First-principles data

Within DFT (PBE), TiAs [P63/mmc] is found to have an a of 3.651 angstrom, a unit-cell edge length c of 12.10 angstrom, a mass per unit volume of 5.841 g/cm^3, a mean distance to the closest neighbouring atom of 2.568 angstrom and a d$_{min}$(Ti–any atom) of 2.541 angstrom. In the lab, it shows a = 3.642, c = 12.092 Å (powder XRD).

Within DFT-LDA, ScZn$_{5}$ [P6/mmm] is found to have a DOS within ~0.2 eV of E$_{F}$ of 0.392 states/eV per atom.

calcium difluoride [Fm$\bar{3}$m] (-0.75% uniaxial strain along [110]) was studied in PBE0@PBE, where its calculated electronic band gap equals 10.23 eV. Measurements on unstrained CaF2 (Fm-3m) find a band gap of 11.8 eV.

Within PW91, Zr3Cu4Ge2 [P-62m] (-1% uniaxial strain along [1-100]) is found to have a DOS within ~0.2 eV of E$_{F}$ of 0.350 states/eV per atom.

NaCl-type tin antimonide (+3% biaxial strain in the (001) plane, other dimensions held) was studied in r2SCAN meta-GGA, where its DOS within ~0.2 eV of E$_{F}$ equals 0.451 states/eV per atom, its average Fermi velocity equals 13.05 10⁵ m/s, its energy relative to the unstrained structure equals 22.91 meV per atom and its avg. in-plane stress (+ = tension) equals 3.860 GPa.

Within GW (G₀W₀@PBEsol), wurtzite CuI [P63mc] is found to have a calculated electronic band gap of 2.01 eV. Experiment gives CuI (F-43m) a band gap of 2.95 eV (298 K).

Ac$_{2}$ZnPb [Fm$\bar{3}$m] was studied in DFT (PBEsol), where its lowest optical-branch frequency at the BZ center (negative for an imaginary mode) equals 81.37 cm-1.

Within DFT (PBE), Hf$_{2}$WNb$_{2}$N$_{5}$ [Immm] is found to have a calculated electronic band gap of 0.00 eV.